DFT results

Calculations on ZrBe (Pm-3m) with r2SCAN meta-GGA yield a net magnetic moment of 0.00 μB per atom. Calculations on TlLuF<sub>6</sub> (R-3) with r2SCAN meta-GGA yield a density of 5.99 g/cm³, an energy above competing phases of 67 meV/atom and a cohesive energy of 4.59 eV/atom. Calculations on CsPd<sub>2</sub>Se<sub>3</sub> (R-3m) with r2SCAN+rVV10 yield a volume of 27.5 Å³ per atom. Calculations on Li2ZnTiO4 (I-4) with DD-r2SCANH with spin-orbit coupling yield an excess of the least direct gap over the band gap by DD-r2SCANH of 0.55 eV. With r2SCAN meta-GGA, we obtain for LaMgCuP<sub>2</sub> (P3m1) a static dielectric constant of 20.1. With the Bethe-Salpeter equation (on r2SCAN's bands), we obtain for GaSnO(BO<sub>3</sub>) (Pnma) a binding energy of the lowest singlet exciton by the Bethe-Salpeter equation of 0.748 eV, a height of the first bright exciton above the lowest singlet of 60 meV, a separation of the lowest singlet from the first that isn't dark of 60 meV, a total oscillator strength of the first bright exciton of 4.94 per nm³, a best-polarised oscillator strength of the first bright exciton of 14.8 per nm³ and a height of the lowest singlet exciton above the lowest triplet of 540.6 meV. Calculations on CsUO<sub>3</sub>I (Cmcm) with r2SCAN meta-GGA yield a calculated band gap of 1.85 eV. With r2SCAN meta-GGA, we obtain for ZrNbFe<sub>3</sub>Co (R3m) a largest atomic moment of 2.59 μB, a magnetisation of 1.03 T, a size of the spin polarisation at Fermi level of 10 % and a lead of parallel spins over the best other order of 7 meV per magnetic atom. With DFT (PBEsol), we obtain for SrCaRhH<sub>6</sub> (F-43m) a formation energy of -0.62 eV per atom. With DFT (PBEsol), we obtain for Li6Co7Al16 (Fm-3m) (wavelength: 633, thickness: 10) a redness a* less yellowness b* of 7. Calculations on LuZnGa3 (I-4m2) with r2SCAN meta-GGA yield a highest vibration at Γ, without the longitudinal shift of 278 cm⁻¹ and a lowest optical vibration of -34 cm⁻¹. With r2SCAN meta-GGA, we obtain for Mg<sub>2</sub>Pd<sub>5</sub>HgTl<sub>2</sub> (R-3m) a net magnetic moment of 0.00 μB per atom. With r2SCAN+rVV10, we obtain for RbF<sub>2</sub> (I4/mmm) a largest atomic moment of 0.48 μB, a magnetisation of 0.00 T and a lead of parallel spins over the best other order of -1 meV per magnetic atom. Calculations on Rb<sub>3</sub>Cl<sub>2</sub> (R-3m) with rev-vdW-DF2 yield a formation energy of -1.66 eV per atom. Calculations on YNbB<sub>4</sub> (P6/mmm) with r2SCAN meta-GGA yield a resistivity at 300 K of 8.5 μΩ cm. With r2SCAN+rVV10, we obtain for RbTaOCl<sub>4</sub> (P2/c) a density of 4.15 g/cm³, an energy above competing phases of 13 meV/atom and a cohesive energy of 4.66 eV/atom. Calculations on YTiSi<sub>3</sub> (P6<sub>3</sub>/mmc) with r2SCAN meta-GGA yield a formation energy of -0.64 eV per atom. Calculations on Ga<sub>3</sub>SbO<sub>7</sub> (R3c) with r2SCAN meta-GGA yield a net magnetic moment of 0.00 μB per atom. With r2SCAN meta-GGA, we obtain for Tc<sub>3</sub>N (P-6m2) a calculated band gap of 0.00 eV. With HSE06 hybrid DFT, we obtain for Cs2AgGaF6 (Fm-3m) a calculated least direct gap of 4.86 eV. Calculations on Na<sub>4</sub>HfMo<sub>4</sub>O<sub>16</sub> (I4<sub>1</sub>/a) with r2SCAN meta-GGA yield a density of 4.29 g/cm³, an energy above competing phases of -6 meV/atom and a cohesive energy of 5.55 eV/atom. Calculations on KAlTe<sub>2</sub> (C2/c) with r2SCAN+rVV10 yield a calculated band gap of 2.48 eV. With r2SCAN meta-GGA, we obtain for Th6SiP7 (R3) a volume of 23.4 Å³ per atom. Calculations on KAuSe (Pmma) with r2SCAN+rVV10 yield a volume of 30.8 Å³ per atom. Measurements on KAuSe (Cmcm) find a volume of 29.27 Å³/atom (diffraction). With r2SCAN meta-GGA, we obtain for DyTaOs<sub>2</sub> (Fm-3m) a density of 17.29 g/cm³, an energy above competing phases of 104 meV/atom and a states at Fermi level of 0.12 per eV per atom. Calculations on NKN (Imm2) with GW (G₀W₀@r2SCAN) yield a calculated band gap of 3.79 eV. Calculations on KAsF6 (P-3) with r2SCAN+rVV10 yield a volume of 16.5 Å³ per atom. Experimentally, KAsF6 (R-3) has a volume of 14.17 Å³/atom (291 K, diffraction). With PBEsol, at 300 K with vibrations, we obtain for TaNiB<sub>2</sub> (Pnma) a volume at 300 K with vibrations by PBEsol of 9.48 Å³ per atom. As measured, it has a volume of 9.58 Å³/atom (diffraction). With r2SCAN+rVV10, we obtain for Hf3Cl10 (Cm) a formation energy of -1.97 eV per atom. Calculations on KInO<sub>2</sub> (R-3m) with HSE06 hybrid DFT yield a calculated band gap of 3.73 eV. Calculations on Sc<sub>3</sub>Ir<sub>3</sub>SiP<sub>2</sub> (P-62m) with DFT (PBEsol) yield a phonon-limited resistivity at 300 K along the best direction of 16.90 μΩ cm, a ratio of the highest to the lowest resistivity by direction of 6.15, a phonon-limited resistivity at 77 K by Ziman's formula of 5.95 μΩ cm, a rise of the phonon-limited resistivity with temperature at 300 K of 0.37 % per K, a Drude lifetime of the electrons at 300 K of 10.9 fs and a plasma energy in PBEsol of 3.42 eV. Calculations on Y2ZnO2 (I4/mmm) with r2SCAN meta-GGA yield a width of the clear window above the lowest plasmon of 0.34 eV, a width of the hyperbolic range of photon energy of 0.89 eV, a chroma C* of 11, a lightness L* of 70, a redness a* of 11 and a yellowness b* of -3.